{"compound": "ZrHfSnS6", "space_group": "P3m1", "method": "HSE", "calculated direct band gap [eV]": 2.475}
{"compound": "trilithium tantalate (Li₃TaO₄)", "space_group": "Pmn2₁, no. 31", "system": "at 5 gigapascals", "observed": "Li3TaO4 (alloy, Fm-3m) at ambient pressure: smallest direct gap = 4.95 eV (diffuse reflectance)", "method": "DD-r²SCANH", "calculated direct band gap [eV]": 7.054}
{"compound": "CuAsS", "space_group": "Pbcn, no. 60", "method": "HSE", "calculated direct band gap [eV]": 1.167}
{"compound": "TlVF₈", "space_group": "Amm2, no. 38", "system": "at the lattice parameters of TlNbF₈", "method": "GGA-PBEsol", "calculated direct band gap [eV]": 2.019}
{"compound": "Mg₂Pb₅S₅Se₂", "space_group": "R3m, no. 160", "method": "HSE", "calculated direct band gap [eV]": 1.048, "hole effective mass (harmonic mean over directions) [mₑ]": 0.191}
{"compound": "VS2H", "space_group": "R3m", "system": "+2% uniaxial strain along [1-100]", "method": "LDA", "calculated direct band gap [eV]": 1.942}
{"compound": "Ba₂SnTe₃", "space_group": "C2/c, no. 15", "system": "(001) biaxial strain, ε_∥ = +1.5%, ε_⊥ = 0", "method": "r²SCAN", "calculated direct band gap [eV]": 2.144}
{"compound": "Mg2Zn4Se5Te", "space_group": "Cm", "system": "+2% biaxial strain in the (100) plane", "method": "evGW@r²SCAN", "calculated direct band gap [eV]": 2.671}